Calculated properties

[r2SCAN+U] Ba2MnCl6 (Fm-3m): formation energy = -2.42 eV/atom
[r2SCAN+U] CsCoO2 (Fdd2): largest atomic moment = 2.70 μB, magnetisation = 0.00 T, lead of parallel spins over the best other order = -293 meV per magnetic atom [measured: CsCoO2 (Cmce): ordered moment 2.628 μB (for Co, 300 K, neutron powder diffraction)]